| Crystal | Space group | System | Method | Remark | Result | observed |
|---|---|---|---|---|---|---|
| TiHfCN(11-20) slab | #160 | 9.5 Å thin film | DFT-PBE | - | average nearest-neighbor distance ⟨dNN⟩ 2.099 Å; geometric slab thickness excluding atomic radii 7.893 Å; shortest nearest-neighbor distance 2.003 Å | - |
| Ga₂AlSb₃(010) slab | #44 | 6.5 Å thin film | PBE+D3 | doubtful: it includes the strain energy of another functional's geometry | surface energy per unit area 0.6 J/m^2 | - |
| YSc2In2N5 | C2/m | - | DFT (r2SCAN) | - | electron effective mass m* 0.52 m0 | - |
| Ga₃Al₂BAsSb₅ | #1 | neutral boron self-interstitial, 24-atom simulation cell | DFT (LDA) | - | greatest distance moved by any host atom 0.709 Å | - |
| Sn3ZnO4 | Pmm2 | sheet, 1 layer | DFT (LDA) | doubtful: it relaxed to a cell whose proportions differ from the given one's by over 8% | ionization potential 5.0 eV | - |
| face-centered cubic Au | - | - | PBE+D3 | doubtful | DOS within ~0.4 eV of EF 0.345 states/eV per atom | - |
| Zn2SeTe | P3m1 | (11-20) surface, 4.1 Å film | HSE06@PBE | - | calculated minimum vertical band gap 3.685 eV | bulk ZnSe0.5Te0.5 (alloy, F-43m): band gap = 2.12 eV |
| Ru₂CoSn | #225 | - | DFT-PBE | doubtful: it includes the strain energy of another functional's geometry | formation enthalpy 0.2 eV/atom | - |
| herzenbergite (SnS) | - | 2D sheet, 2-layer | rVV10 | - | E_vac − E_CBM 3.5 eV | SnS (Pnma): electron affinity = 3.65 eV (single crystal, 300 K, XPS and IPES) |
| GeSiO₄(110) slab | #20 | 5.0 Å thin film | WC | - | ionization potential 8.5 eV | - |
| Ni₂In₃(0001) slab | #164 | 15.9 Å thin film | DFT-PBE | - | DOS within ~0.2 eV of EF 0.356 states/eV per atom | - |
| C15 HfZn₂ | #227 | copper-on-zinc substitution, x_Cu = 25% | DFT (LDA) | - | DOS within ~0.4 eV of EF 0.993 states/eV per atom | - |
| GaAlAs₂ | #115 | silicon-on-aluminum substitution, +2% (001) epitaxial strain, dopant fraction 1/8 | SevenNet-0 (machine-learned potential) | - | energy of substitution 1.1 eV | - |
| Al₂AsSb | #115 | tellurium-on-arsenic substitution, 1 of 8 replaced | DFT-PBEsol | - | energy of substitution 0.9 eV | - |
| WTe₂CrO₁₂ | #25 | - | DFT-PBE | doubtful | formation enthalpy -1.2 eV/atom | - |
| BaCa₂As₂(100) slab | #36 | 4.6 Å thin film | WC | - | ionization potential 2.6 eV | - |
| CdSnO₃ | #62 | copper-on-cadmium substitution, 1 of 8 replaced | DFT-PBEsol | - | net spin magnetic moment per cell 1 μ_B; highest spin moment of any atom 0.574 μ_B | - |
| GaCCl | #164 | neutral hydrogen interstitial, 24-atom simulation cell | DFT (LDA) | - | DOS within ~0.4 eV of EF 0.127 states/eV per atom | - |
| Ga₃Al₂As₃P₂ | #8 | - | GFN1-xTB (tight binding) | - | G_Hill 33.00 GPa; polycrystalline Young's modulus (Hill) 84.49 GPa; highest Γ-point phonon frequency of the simulation cell 394.4 cm-1; alloy formation enthalpy from the Cm parent compounds Ga₃Al₂P₅ and Ga₃Al₂As₅ -21.14 meV/atom | - |
| InAlAsSb | #160 | neutral indium antisite on the arsenic site, 28-atom simulation cell | revTPSS | - | DOS within ~0.4 eV of EF 0.427 states/eV per atom | - |
| SnSiO₄(010) slab | #65 | 13.0 Å thin film | DFT-PBE | - | average nearest-neighbor distance ⟨dNN⟩ 1.862 Å; geometric slab thickness excluding atomic radii 12.23 Å; shortest nearest-neighbor distance 1.758 Å | - |
| orthorhombic SrSnO₃ | #62 | - | CHGNet 0.3.0 (machine-learned potential) | - | V/N 14 Å3/atom | volume = 13.07 Å³/atom (diffraction) |
| L12 NbZn₃(111) slab | #221 | 4.5 Å thin film | DFT-PBE | - | average nearest-neighbor distance ⟨dNN⟩ 2.588 Å; geometric slab thickness excluding atomic radii 2.816 Å; shortest nearest-neighbor distance 2.570 Å | - |
| Cd₃Hg₃Se₅Te | #156 | indium-on-mercury substitution (site 1 of 3), x_In = 16.7% | DFT (r2SCAN) | - | a-axis lattice constant 4.414 Å; cell parameter along the c axis 21.79 Å; average distance from the impurity site to the 4 nearest atoms 2.842 Å; relative change in volume per atom 1.123 % | - |